Simulation summary

According to r2SCAN, Y₂Au₃Si₂ (C2/m) has a volume of 19.3 Å3/atom.
According to r2SCAN, KNbSe₂ (P6₃/mmc) has a volume of 22.9 Å3/atom. Measurements on it find a volume of 22.34 Å³/atom (diffraction).
At the r2SCAN+rVV10 level, NaTlUSe₃ (P2₁/m) shows a volume of 28.0 Å3/atom.
According to r2SCAN, Mg₄Ni₂GaAl (P6̄m2) has a volume of 16.6 Å3/atom.